orthorhombic Cl in Cmce, orthorhombic, +1.5% uniaxial strain along [100]
functional: HSE06+D3
remark: doubtful: the cell may not be fully relaxed
mean electron mass: 3.88 m_e

cubic Co2U in Fd-3m, cubic
functional: PBEsol
lattice constant a: 6.815 Å
density: 14.94 g/cm³
mean distance to the nearest neighbour: 2.548 Å
experiment: a = 6.992 Å (C15, X-ray diffraction), density 13.83 g/cm³ (C15)

TlInCl6 in C2, -2.4% biaxial strain in the (001) plane
functional: rev-vdW-DF2
mean electron mass: 0.65 m_e

triclinic C11H20N2O3 in P1, triclinic
functional: SevenNet-0+D3(BJ) (machine-learned potential)
volume: 8.1 Å³/atom
experiment: volume 8.64 Å³/atom (298 K, diffraction)